Compound & Space group & System & lab value & Theory & Remark & Result \\
\hline
PtSrSi2Ge & I4mm, tetragonal & - & - & DFT-r2SCAN & - & energy of formation -0.68 eV/atom \\
CoMnSi & P6_3/mmc, hexagonal & - & CoMnSi (Pnma): volume = 12.34 Å³/atom (diffraction) & MACE-MPA-0 (machine-learned potential) & - & volume 11.4 Å³/atom \\
CrNbB3 & C2/m, monoclinic & (2+2) SL & - & DFT-PBEsol & - & mean distance from Cr to its 7 nearest neighbours 2.285 Å; mean distance from Nb to its 7 nearest neighbours 2.348 Å \\
PtNiLa2Ge4 & Amm2, orthorhombic & (1+1) SL & - & SevenNet-l3i5 (machine-learned potential) & - & volume 20.6 Å³/atom \\
PdIr2CoSi4 & Pm, monoclinic & - & - & DFT-PBEsol & - & theoretical band gap 0.00 eV \\
ordered Sn0.5Si0.5O2 & I-4m2, tetragonal & - & - & SCAN+rVV10 & doubtful: it includes the strain energy of another functional's geometry & energy of formation -2.22 eV/atom \\
MgHgCd2Se4 & P2221 & 2 + 2 superlattice & - & DFT-PBEsol & - & theoretical band gap 0.45 eV \\
Cd2MgCaBa2Sb2As2 & Cm, monoclinic & - & - & DFT-PBEsol & - & energy of formation -0.80 eV/atom \\
Ba3STe2 & P-3m1 & - & - & WC & - & theoretical band gap 1.38 eV \\
Mg2CaSe3 & P-3m1, trigonal & - & - & DFT-r2SCAN & - & volume 22.3 Å³/atom \\
TaNbFe4Pt2 & P4/mmm & 1 + 1 superlattice & - & PET-OMat-S (machine-learned potential) & - & bulk modulus 90 GPa \\
CaMgPN3 & Cm & 1 + 1 superlattice & - & SevenNet-0 (machine-learned potential) & - & energy of formation -1.00 eV/atom \\